Compound  Symmetry  Method  Remark  Transverse speed of sound in a polycrystal [km/s]  Elastic Debye temperature [K]  observed
In4P3As  Pm  DFT-PBEsol  -  2.465  276.2  -
ZrNbN2  Fd-3m  PET-MAD-S 1.6 (machine-learned potential)  -  3.649  538.3  -
face-centered cubic gold  -  DFT-r2SCAN  -  0.992  129.4  transverse speed of sound 1200 m/s (293 K, hard-drawn), Debye temperature 162 K (calorimetric, limit T to 0 K)
Ti3CN2  Cmcm  PET-OMat-S (machine-learned potential)  -  5.902  907.5  -
tungstic oxide  Pm-3m  DFT (LDA)  -  4.343  603.2  WO3 (phase not stated): Debye temperature 380 K (1 to 55 K, calorimetric, heat capacity)
InGaAlN3  P3m1  DFT-PBEsol  -  3.783  543.3  -
B3As2Sb  Imm2  DFT-PBE  -  4.431  583.0  -
In2PAs  P-4m2  RPBE  -  2.376  255.4  -
SnSi4Ge5  I-4m2  DFT-r2SCAN  -  3.592  417.6  -
GeSSe  P1  SevenNet-0 (machine-learned potential)  doubtful: it relaxed to a cell whose proportions differ from the given one's by over 8%  1.543  169.3  -
HfTiNbN3  Cmmm  MACE-MPA-0 (machine-learned potential)  -  3.520  530.4  -
In2YAlN4  Ama2  PET-OMat-S+D3(BJ) (machine-learned potential)  -  2.967  404.1  -
Cd2ZnSeTe2  Imm2  DFT (LDA)  -  1.740  189.8  -
niobium mononitride  Fm-3m  DFT-r2SCAN  -  3.925  593.9  Debye temperature 363 K (calorimetric, heat capacity); NbN (hexagonal epsilon-NbN, P63/mmc): transverse speed of sound 4.91 km/s (ceramic, 300 K, ultrasonic interferometry)
LuScTi2O7  C2/c  SevenNet-l3i5 (machine-learned potential)  -  3.083  429.1  -
ZrHf3O8  P2/m  DFT (LDA)  -  3.512  507.9  -
Hf2SnGeO8  Cmm2  DFT-PBEsol  -  3.604  529.2  -
wurtzite SiGe  -  Tersoff (force field)  -  3.806  453.0  -
In2BP2As  Imm2  DFT (LDA)  -  3.026  367.3  -
Ga2Al2GeO8  C2/m  DFT-PBEsol  -  4.192  635.0  -
SrAg4PbO4  C2  DFT-PBE  -  1.262  158.1  -
ScInN2  Pmmn  DFT-PBE  -  4.056  581.1  -
GeHfO4  Cmmm  DFT-PBEsol  -  3.808  569.5  -
GeTi3O8  C2/m  DFT-PBEsol  -  4.961  761.2  -